Calculated properties

compound & space group & system & measured & theory & remark & result \\
\hline
GaIn$_{5}$N$_{6}$ & P3m1, trigonal & - & - & PBEsol & - & average volume per atom 14.8 Å^3/atom \\
Al$_{3}$PAsSb & P3m1, trigonal & - & - & PET-MAD-S 1.6 (machine-learned potential) & - & C44 33.37 GPa \\
Mg4SSeTe2 & P-42m & +0.5% biaxial strain in the (001) plane & - & PBEsol & - & lowest Γ-point phonon frequency excluding acoustic modes (imaginary reported as negative) 55.64 1/cm; mean electronic dielectric constant ε$_{∞}$ 5.143; directionally averaged long-wavelength refractive index 2.268 \\
magnesium scandium sulfide (MgSc$_{2}$S$_{4}$) & Fd-3m, cubic & - & band gap = 3.0 eV (powder, 300 K, optical) & HSE03 & - & calculated bandgap 2.38 eV \\
Ga$_{2}$CS & P3m1, trigonal & - & - & PET-MAD-S 1.6 (machine-learned potential) & - & ΔE$_{f}$ -0.19 eV per atom \\
MoWS$_{3}$Se & - & isolated sheet, +0.8% uniaxial strain in its plane, at right angles to a shortest lattice vector & - & PBE0@PBE & - & calculated bandgap 2.82 eV \\
Y2ScInN4 & Cm & -2.25% uniaxial strain along [100] & - & PET-OMAD-S (machine-learned potential) & - & energy difference ΔE with respect to the unstrained lattice 5.878 meV atom⁻¹; σ (uniaxial, tension positive) -6.394 GPa \\
ScTeCl & - & isolated sheet & - & r2SCAN & - & lowest Γ-point phonon frequency excluding acoustic modes (imaginary reported as negative) 34.25 1/cm \\
SnAl$_{2}$SrO$_{6}$ & P4/mmm, tetragonal & - & - & r2SCAN & - & DOS near E$_{F}$ (about ±0.2 eV) 0.113 states/eV per atom \\
rutile tin(IV) oxide & - & - & band gap = 3.6 eV (rutile, single crystal) & HSE06 & - & calculated bandgap 2.94 eV \\
LiCoInF6 & P321 & - & - & r2SCAN & - & largest local magnetic moment (spin contribution) 2.780 Bohr magnetons \\
NbTaO$_{5}$ & Pm, monoclinic & -1% biaxial strain in the (001) plane & - & PBEsol & - & first-shell O bond distance (max.) 2.167 Å; strain perpendicular to the (001) plane 0.676 % \\
TaTi & Cmmm, orthorhombic & - & - & PBE & - & average volume per atom 17.7 Å^3/atom \\
Ti$_{3}$HfSi$_{2}$Ge$_{2}$ & Pm, monoclinic & -3.6% uniaxial strain along [100] & - & r2SCAN & - & average volume per atom 15.7 Å^3/atom \\
NbTa$_{2}$C$_{3}$ & P-3m1, trigonal & - & - & PET-OMat-S (machine-learned potential) & without LO-TO splitting & maximum zone-center phonon frequency (no LO-TO splitting) 622 1/cm \\
In$_{2}$PI & P3m1, trigonal & +1.6% biaxial strain in the (0001) plane & - & PBE+D3(BJ) & - & unit-cell parameter a 4.157 Å; c 23.47 Å; density ρ 5.496 g/cc; nearest-neighbor distance averaged over all atoms 2.876 Å; minimum distance from I to its nearest neighbors 3.084 Å; first-shell I bond distance (max.) 3.174 Å \\
Zn$_{2}$CdS$_{2}$Te & Imm2, orthorhombic & - & - & PBE & - & calculated smallest valence-to-conduction band gap at the same k-point 0.606 eV \\
Al$_{4}$HgMgO$_{8}$ & F-43m, cubic & - & - & MACE-MPA-0 (machine-learned potential) & without LO-TO splitting & maximum zone-center phonon frequency (no LO-TO splitting) 806 1/cm \\
MoW$_{3}$ & R-3m, rhombohedral & - & - & PBE & - & DOS near E$_{F}$ (about ±0.2 eV) 0.491 states/eV per atom; Fermi-surface average of v$_{F}$ 7.750 10⁵ m/s \\
dimagnesium titanate (Mg$_{2}$TiO$_{4}$) & Fd-3m, cubic & on the lattice of Mg2SiO4 & - & AM05 & - & average electron effective mass 2.04 m_0 \\
LiNaS$_{2}$ & P3m1, trigonal & - & - & PBEsol & - & m$_{h}$* (harmonic average over directions) 1.294 m_0 \\
sodium hydride (NaH) & Fm-3m, cubic & +2.4% uniaxial strain along [001], other dimensions held & - & PBEsol & doubtful & m$_{h}$* (harmonic average over directions) 1.402 m_0 \\
Hf$_{3}$PbSe$_{8}$ & Cmmm, orthorhombic & +1.5% uniaxial strain along [010], other dimensions held & - & PBEsol & doubtful & DOS near E$_{F}$ (about ±0.4 eV) 0.441 states/eV per atom \\
Zr$_{2}$CN & C2/m, monoclinic & - & - & LDA & - & DOS near E$_{F}$ (about ±0.2 eV) 0.265 states/eV per atom \\
MoWN & R3m, rhombohedral & at 4.5 GPa & - & r2SCAN & - & DOS near E$_{F}$ (about ±0.2 eV) 0.520 states/eV per atom; Fermi-surface average of v$_{F}$ 4.047 10⁵ m/s \\
Mo$_{2}$W$_{2}$SeTe$_{7}$ & Pm, monoclinic & +1% biaxial strain in the (001) plane & - & rev-vdW-DF2 & - & calculated bandgap 0.00 eV \\
cubic monostrontium ruthenate & Pm-3m, cubic & at 7.5 GPa & - & PBEsol & doubtful & DOS near E$_{F}$ (about ±0.2 eV) 0.682 states/eV per atom \\
Ga$_{2}$In$_{4}$P$_{3}$Sb$_{3}$ & Cm, monoclinic & - & - & PBEsol & - & minimum distance from Ga to its nearest neighbors 2.389 Å; first-shell Ga bond distance (max.) 2.673 Å \\
purple plague (gold dialuminide) & - & - & - & PBEsol & - & bulk modulus 115 GPa \\
CoIr & R-3m, rhombohedral & +1.2% uniaxial strain along [0001] & - & MACE-MPA-0 (machine-learned potential) & - & average volume per atom 13.1 Å^3/atom \\
NiKCsF$_{6}$ & F-43m, cubic & - & - & MACE-MPA-0 (machine-learned potential) & - & G$_{Hill}$ 10.74 GPa; E$_{Hill}$ 28.19 GPa; C11 38.28 GPa; C12 18.42 GPa; C44 11.31 GPa \\
Mo$_{3}$VS$_{8}$ & P-6m2, hexagonal & - & - & PBE+D3(BJ) & doubtful & ΔE$_{f}$ -1.01 eV per atom \\